Calculated properties

According to DFT-r2SCAN, Zn substituting for Al (site 1 of 3) in Al3Ga2P5 (Cm, no. 8) (16.7% Zn-doped) has an average nearest-neighbor distance at the 4-coordinate dopant site of 2.362 Å and a ΔV/V (per-atom volumes) of -0.323 %.

According to DFT-PBE, FeNi (110) (P4mm, no. 99) (slab thickness = 3.5 Å) has an average nearest-neighbor distance of 2.418 Å, a height difference between the highest and lowest nuclei in the film of 1.772 Å and a closest atom–atom distance of 2.400 Å.

According to DFT-PBEsol, Ti2LiO4 spinel has a lattice parameter along the a axis of 8.358 Å, a mass density of 3.792 g/cm^3, an average nearest-neighbor distance of 1.988 Å and an average distance between Li and its 4 nearest neighbours of 1.986 Å. Experimentally, it has a = 8.405 Å (spinel, powder X-ray diffraction).

According to HSE06@PBE, ZrHfO4 (100) (I-4m2, no. 119) (slab thickness = 6.0 Å) has a valence band maximum below the vacuum level of 7.69 eV.

According to SevenNet-l3i5 (machine-learned potential), the (11-20) surface of wurtzite CuCl (P63mc) (5.6 Å film) has a specific surface energy of -0.03 J/m².

According to DFT-PBEsol, rutile IrO2 (110) (slab thickness = 9.5 Å) has an electron work function of 5.96 eV.

At the DFT-PBE level, Mn2LiSe4 (I41/amd, no. 141) shows a density of states within about 0.4 eV of the Fermi energy of 0.479 states/eV per atom, a spin polarization near the Fermi level of 42.75 % and a maximum spin magnetic moment on a single atom of 3.447 μB.

According to DFT-PBE, Zn substituting for Ni in NiCo2Si6 (C2/m, no. 12) (on 1 of 4 sublattice sites) has a density of states within about 0.4 eV of the Fermi energy of 0.216 states/eV per atom.

At the DFT-PBEsol level, Co substituting for Fe (4-fold site) in magnetite (Fe3O4) (on 1 of 12 sublattice sites) shows a density of states within about 0.4 eV of the Fermi energy of 0.605 states/eV per atom, a spin polarization near the Fermi level of -39.77 %, a net spin magnetization integrated over the cell of 16.27 μB and a maximum spin magnetic moment on a single atom of 3.417 μB.

At the DFT-PBEsol level, ThYN2 (P4/mmm, no. 123) shows a volume per atom of 15.7 Å^3/atom.

According to DFT-PBEsol, BiCuS2 (100) (Pnma, no. 62) (slab thickness = 6.2 Å) has a conduction band minimum below the vacuum level of 3.52 eV.

According to DFT-PBE, AlAuPt10P2 (Pmmm, no. 47) has a lattice parameter along the a axis of 3.910 Å, a lattice parameter b of 7.088 Å and a c-axis lattice parameter of 7.901 Å.

At the DFT-PBEsol level, the (110) surface of Fe3Si (Fm-3m) (5.9 Å film) shows a density of states within about 0.2 eV of the Fermi energy of 0.922 states/eV per atom, a spin polarization near the Fermi level of -35.06 % and a maximum spin magnetic moment on a single atom of 2.544 μB.

At the RPBE level, Zr2GeSiO8 (I-4) shows a calculated width of the largest electronic gap close to EF of 4.104 eV and a calculated energy separation between the highest filled and lowest empty states of 4.104 eV.

According to DFT-PBEsol, a sheet of BiBaS2F has a conduction band minimum below the vacuum level of 4.43 eV.

According to DFT-PBEsol, Co3Fe (111) (Pm-3m, no. 221) (slab thickness = 4.0 Å) has an electron work function of 4.98 eV.

At the MACE-MPA-0 (machine-learned potential) level, the (110) surface of LiAg2Ge (Fm-3m) (9.1 Å film) shows a specific surface energy of 0.69 J/m².

At the DFT-PBE level, ZrHfCN (11-20) (P3m1, no. 156) (slab thickness = 6.4 Å) shows an electron work function of 3.42 eV.

At the non-SCC DFTB (tight binding) level, the (110) surface of orthorhombic tridymite (SiO2) (C2221) (4.4 Å film) shows a specific surface energy of 0.71 J/m². In the lab, SiO2 (phase not stated) shows a mean surface energy of 0.307 J/m² (silica).

At the HSEsol level, 2H-AlCuO2 (ε_biaxial = -2.4%, strain plane (0001)) shows a calculated width of the largest electronic gap close to EF of 3.408 eV and a calculated energy separation between the highest filled and lowest empty states of 3.408 eV.

At the AM05 level, Heusler SnNi2V shows a density of states within about 0.4 eV of the Fermi energy of 1.222 states/eV per atom, a spin polarization near the Fermi level of 28.17 % and a maximum spin magnetic moment on a single atom of 0.617 μB.

According to revPBE+D3(BJ), a sheet of 2H-SnS2 (P-3m1) (4 layers) has a valence band maximum below the vacuum level of 6.53 eV. In the lab, SnS2 (P-3m1) shows an ionisation energy of 6.44 eV (single crystal, 300 K, slight surface contamination, possible band bending, XPS).

According to DFT-PBEsol, the (11-20) surface of TiMoN2 (P-6m2) (8.5 Å film) has a specific surface energy of 2.91 J/m².

At the DFT-PBEsol level, PdNiGeSi (Pmn21) shows a density of states within about 0.2 eV of the Fermi energy of 0.258 states/eV per atom.

At the DFT-PBE level, CuAgS2 (P21/c, no. 14) shows a lattice parameter along the a axis of 5.710 Å, a lattice parameter b of 4.599 Å, a c-axis lattice parameter of 6.073 Å, a mass density of 5.035 g/cm^3, an average nearest-neighbor distance of 2.314 Å and a conventional unit cell angle β of 103.1 °.

At the PBE0@PBE level, TaAgO3 (R-3c, no. 167) shows a calculated energy band gap of 4.44 eV.

At the DFT-r2SCAN level, Si2CGe (100) (P-4m2, no. 115) (slab thickness = 12.2 Å) shows a density of states within about 0.2 eV of the Fermi energy of 0.125 states/eV per atom.

According to DFT-PBE, AlInN2 (010) (Pmc21, no. 26) (slab thickness = 11.6 Å) has an average nearest-neighbor distance of 1.954 Å, a height difference between the highest and lowest nuclei in the film of 9.415 Å and a closest atom–atom distance of 1.894 Å.

At the DFT-r2SCAN level, the (110) surface of KF (Fm-3m) (9.4 Å film) (remark: doubtful: it includes the strain energy of another functional's geometry) shows a specific surface energy of 0.48 J/m².

According to MACE-MPA-0 (machine-learned potential), Al2NP (R3m, no. 160) has a C44 of 54.93 GPa, a ν_VRH of 0.297, an empirically estimated Vickers hardness of 8.019 GPa, a polycrystalline longitudinal sound velocity of 8.246 km/s, an aggregate shear-wave velocity VS of 4.427 km/s and a Debye temperature from elastic constants of 594.7 K.

According to DFT-r2SCAN, a sheet of Ga2TeSe has a lattice parameter along the a axis of 3.934 Å and a vertical distance between the top and bottom atoms of 4.844 Å.

At the DFT-PBE level, a (11-20) film of NbTaSi (~8 Å thick, outermost Si replaced by C) shows an electron work function of 4.12 eV.